Calculated properties

Q: What does HSE06@PBE give for Cs2CdS2O6 [R-3m, #166] (at 6 GPa)?
A: The computed direct gap E_g,dir is 5.541 eV.

Task: estimate the SevenNet-l3i5 (machine-learned potential) result for Lu3TaO7 [Cmmm, #65].
Answer: B_0 167 GPa

Task: estimate the PBE0@PBE result for In2AlP3 [I-4m2, #119].
Answer: computed direct gap E_g,dir 2.756 eV

Q: What does r2SCAN give for trigonal Se [P3121, #152]?
A: The computed direct gap E_g,dir is 1.267 eV.
Experimentally, Se (P3121) has a smallest direct gap of 1.95 eV (at an unstated temperature).

Task: estimate the vdW-DF-cx result for anatase TiO2 [I41/amd, #141].
Answer: atomic volume 11 Å³ per atom
As measured, it has a volume of 11.35 Å³/atom (298 K, diffraction).

Q: What does PW91 give for Sc2GaAlN4 [Cm, #8] (ε_biax = -4.5% in the (001) plane, all other strains zero)?
A: The computed direct gap E_g,dir is 1.610 eV.

Task: estimate the PBE+U result for KNiTiF7 [Cmcm, #63].
Answer: unit-cell edge length a 6.335 angstrom, lattice constant b 10.86 angstrom and lattice parameter c 7.832 angstrom

Task: estimate the PBE result for ZnCdTe2 [P3m1, #156] (uniaxial [11-20] strain of -2.25%, laterally clamped).
Answer: electron effective mass m* 0.07 m_e

Q: What does PBEsol give for SrCaRu2O6 [P4/mmm, #123] (at 8 GPa)?
A: The atomic volume is 11 Å³ per atom.

Q: What does PBEsol give for Pt3Fe [Cmmm, #65] (ε_biax = +4.5% in the (001) plane, all other strains zero)?
A: The mean density of states in a window of roughly ±0.2 eV centred on E_F is 1.107 states/eV per atom, the spin polarization near E_F is -37.25 %, the largest single-site spin moment (m_max) is 3.204 μB, the elastic strain energy is 93.74 meV/atom and the mean in-plane stress σ_∥ (positive = tensile) is 20.64 GPa.
As measured, Pt3Fe (Pm-3m) has an ordered moment of 3.3 μB (for Fe, in the phase with alternating ferromagnetic (110) sheets, on a bulk sample).

Q: What does PBEsol give for InGa4P2Sb3 [R3m] (-0.75% biaxial strain in the (0001) plane)?
A: The mean density of states in a window of roughly ±0.2 eV centred on E_F is 0.030 states/eV per atom, the elastic strain energy is 1.316 meV/atom and the mean in-plane stress σ_∥ (positive = tensile) is -0.999 GPa.

Task: estimate the AM05 result for ZrO2 [P42/nmc].
Answer: computed direct gap E_g,dir 4.070 eV
As measured, ZrO2 (tetragonal, P42/nmc) has a smallest direct gap of 5.87 eV (film, nanostructure, 5 nm layers in Al2O3 nanolaminate, Al2O3 absorption subtracted, optical transmission and reflection).

Q: What does PET-OMat-S (machine-learned potential) give for RuCoAl2 [Fm-3m, #225] (-1.6% axial strain in the [111] direction)?
A: The atomic volume is 13 Å³ per atom.

Task: estimate the LDA result for rutile GeO2 (-1% axial strain in the [001] direction).
Answer: minimum optical phonon frequency ω_min at the Γ point (imaginary modes negative) 140.0 cm-1

Q: What does rSCAN give for KTaO3 [Pm-3m] (+0.8% biaxial strain in the (001) plane)?
A: The computed bandgap energy is 2.2 eV.
In experiments on unstrained KTaO3 (perovskite, cubic, Pm-3m), the band gap is 3.62 eV (286 K, second of two analyses, Faraday effect).

Q: What does r²SCAN+D3(BJ) give for tetragonal BiOBr (-0.75% axial strain in the [100] direction)?
A: The atomic volume is 21 Å³ per atom.
In the lab, unstrained BiOBr (P4/nmm) shows a volume of 20.64 Å³/atom (diffraction).